DFT results

Task: estimate the GGA-PBEsol result for RbTi2PCl6 (P4/mmm).
Answer: mean atomic volume 23.3 Å3/atom

Q: What does PET-OMat-S (machine-learned potential) give for Nb4V2C3N3 (P3m1) (+3% biaxial strain in the (11-20) plane)?
A: The mean atomic volume is 10.9 Å3/atom.

Q: What does PBEsol+D3 give for ordered Ga0.75Al0.25N (P3m1) (uniaxial strain ∥ [0001]: -0.8%)?
A: The mean atomic volume is 11.1 Å3/atom.

Q: What does rev-vdW-DF2 give for ReSnS2Se2 (P2/m)?
A: The mean atomic volume is 21.5 Å3/atom.

Task: estimate the GGA-PBE result for Pb2HfTiO6 (P4/mmm).
Answer: mean atomic volume 13.5 Å3/atom

Q: What does GGA-PBE give for Pb2TeS (P4/mmm)?
A: The mean atomic volume is 31.4 Å3/atom.

Task: estimate the PBE+D3(BJ) result for Ti4S3Se3Te2 (Pm).
Answer: mean atomic volume 21.3 Å3/atom

Q: What does MACE-MPA-0+D3(BJ) (machine-learned potential) give for ordered W0.5Mo0.5Se2 (Pmma) (biaxially strained by +2% in the (100) plane)?
A: The mean atomic volume is 21.2 Å3/atom.

Q: What does GGA-PBEsol give for MoTaC2 (R-3m) (biaxially strained by +1.2% in the (10-10) plane)?
A: The mean atomic volume is 10.7 Å3/atom.

Task: estimate the revTPSS result for ordered Sn0.25Si0.25Ge0.5 (R3m) (uniaxial strain ∥ [0001]: -1.6%).
Answer: mean atomic volume 24.8 Å3/atom

Q: What does EAM (force field) give for AlCu3 (P-3m1) (pressure: 2 GPa)?
A: The mean atomic volume is 12.7 Å3/atom.

As measured, TiGe2 (Fddd) has a volume of 15.97 Å³/atom (diffraction).
Q: What does PET-OMat-S (machine-learned potential) give for C54 TiGe2?
A: The mean atomic volume is 16.2 Å3/atom.